Pb3S2Se (I4/mmm) by PBE0@PBE => calculated energy gap 1.15 eV
CdZnGe2O6 (R3) by LDA => calculated energy gap 1.92 eV
alpha-quartz GeO2 (P3_121) by GGA-PBE => calculated energy gap 3.33 eV; vs experiment: band gap 6.6 eV (hexagonal, quartz type)
Sr2GaSbO6 (P4/mmm) by HSE06 => calculated energy gap 1.79 eV; vs experiment: Sr2GaSbO6 (I4/m): band gap 3.52 eV (powder, 295 K, diffuse reflectance)
WSeTe (P-6m2), +1% biaxial strain in the (0001) plane, other dimensions held by LDA (VWN) => calculated energy gap 0.53 eV
Mn3Co3Pt2 (P4mm) by rVV10 (remark: not the ground state) => calculated energy gap 0.00 eV
Li2TaNbO6 (R-3), -2.4% uniaxial strain along [0001] by GGA-PBEsol => calculated energy gap 2.85 eV
InAlSb2 (R3m), +4.5% shear strain between [1-100] and [0001] by r²SCAN => calculated energy gap 0.79 eV
ZnSiN2 (P3m1) by GW (G₀W₀@PBE) => calculated energy gap 1.80 eV
Mg3H4O5 (P-3m1), +2% uniaxial strain along [1-100], other dimensions held by rev-vdW-DF2 => calculated energy gap 3.77 eV
SnSi7C8 (Cm), at 6 GPa by HSE06@PBE => calculated energy gap 2.51 eV
W2MoO9 (Cmmm), at 10 GPa by HSE06@PBE => calculated energy gap 1.88 eV
Mn2ZrTiO6 (R3) by HSE06 (remark: not the ground state) => calculated energy gap 2.31 eV
Sb2Te3 (R-3m), at 4.5 GPa by PBEsol+D3 => calculated energy gap 0.00 eV; vs experiment: Sb2Te3 (rhombohedral, R-3m) at ambient pressure: band gap 0.3 eV
SnCSi2O8 (C2), -1.5% biaxial strain in the (010) plane by GGA-PBE => calculated energy gap 2.93 eV
SnC (P6_3mc), +1% biaxial strain in the (0001) plane by GGA-PBEsol => calculated energy gap 0.81 eV
tetragonal BaNi2As2 (I4/mmm), -1.2% uniaxial strain along [110] by GGA-PBE => calculated energy gap 0.00 eV; vs experiment: unstrained BaNi2As2 (I4/mmm): band gap 0 eV (metallic, no gap)
TaVSe5 (Pm), at 1 GPa by GGA-PBE => calculated energy gap 0.00 eV
MgAl7 (R-3m), on the lattice of GaAl7 by LDA => calculated energy gap 0.00 eV
CsRbBi2F8 (P2/m), -0.5% biaxial strain in the (010) plane by LDA => calculated energy gap 4.44 eV
Hf2TaTiO8 (Pmm2) by HSE06 => calculated energy gap 0.00 eV
Li6CdCl8 (Fm-3m), on the lattice of Li6MgCl8 by GGA-PBE => calculated energy gap 4.28 eV
Cd2ZnSSe2 (Cm) by GGA-PBEsol => calculated energy gap 0.71 eV
Cu3Fe3SSe5 (P3m1), +3% biaxial strain in the (0001) plane by LDA => calculated energy gap 0.00 eV